rhodochrosite (MnCO3) / GGA-PBEsol / a-axis lattice constant: 4.745 Å / c-axis lattice parameter: 15.394 Å [observed: a = 4.777, c = 15.664 Å (calcite type (rhodochrosite), 299 K, X-ray diffraction)]
mohite (Cu2SnS3) / HSEsol / a-axis lattice constant: 6.596 Å / cell length b: 11.431 Å / c-axis lattice parameter: 6.614 Å / lattice angle β: 109.53 degrees [observed: a = 6.65, b = 11.53, c = 6.66 Å (powder, on the paper's own axes)]
goslarite (ZnSO4·7H2O) / LDA / a-axis lattice constant: 6.503 Å / cell length b: 11.591 Å / c-axis lattice parameter: 11.628 Å
orthorhombic InBr in No. 63 / HSE / a-axis lattice constant: 4.602 Å / cell length b: 12.666 Å / c-axis lattice parameter: 4.660 Å [observed: a = 4.46, b = 12.39, c = 4.73 Å (diffraction, on the paper's own axes)]
defect stannite HgIn2Te4 / PBE0 / a-axis lattice constant: 6.255 Å / c-axis lattice parameter: 12.824 Å [observed: a = 6.186, c = 12.37 Å (defect stannite)]
diamond-cubic Ge in No. 227 / r2SCAN-L / a-axis lattice constant: 5.710 Å [observed: a = 5.66 Å]
monoclinic Ba2V2Te2O11 in No. 11 / r²SCAN / a-axis lattice constant: 7.525 Å / cell length b: 7.684 Å / c-axis lattice parameter: 9.629 Å / lattice angle β: 93.81 degrees
LiCaAlF6 in P-31c / LDA / a-axis lattice constant: 4.900 Å / c-axis lattice parameter: 9.482 Å [observed: a = 5.02, c = 9.67 Å (colquiriite)]
MnV2O4 in Fd-3m / revPBE / a-axis lattice constant: 8.546 Å [observed: a = 8.522 Å (cubic spinel, 298 K)]
L21 Ni2TaAl / GGA-PBEsol / a-axis lattice constant: 5.920 Å [observed: a = 5.96 Å]
CaCl2-type CaBr2 / LAK / a-axis lattice constant: 6.543 Å / cell length b: 6.978 Å / c-axis lattice parameter: 4.333 Å [observed: a = 6.584, b = 6.871, c = 4.342 Å (diffraction, on the paper's own axes)]
InSb2S4Cl in C2/m / revPBE (remark: it relaxed far from the starting structure) / a-axis lattice constant: 23.259 Å / cell length b: 3.913 Å / c-axis lattice parameter: 15.447 Å / lattice angle β: 129.50 degrees [observed: a = 19.877, b = 3.852, c = 11.484 Å (293 K, X-ray diffraction, on the paper's own axes)]
alpha-CsCl in No. 221 / HSEsol / a-axis lattice constant: 4.073 Å [observed: a = 4.118 Å (CsCl type)]
β-Ga2Se3 in Cc / r²SCAN / a-axis lattice constant: 6.727 Å / cell length b: 11.829 Å / c-axis lattice parameter: 6.696 Å / lattice angle β: 108.60 degrees [observed: a = 6.661, b = 11.652, c = 6.649 Å (X-ray powder diffraction, on the paper's own axes)]
orthorhombic CsGdCdSe3 in No. 63 / revPBE / a-axis lattice constant: 4.398 Å / cell length b: 16.790 Å / c-axis lattice parameter: 11.446 Å [observed: a = 4.278, b = 15.832, c = 11.155 Å (153 K, diffraction, on the paper's own axes)]
alpha-ZrW2O8 / rev-vdW-DF2 / a-axis lattice constant: 9.244 Å [observed: a = 9.155 Å (diffraction)]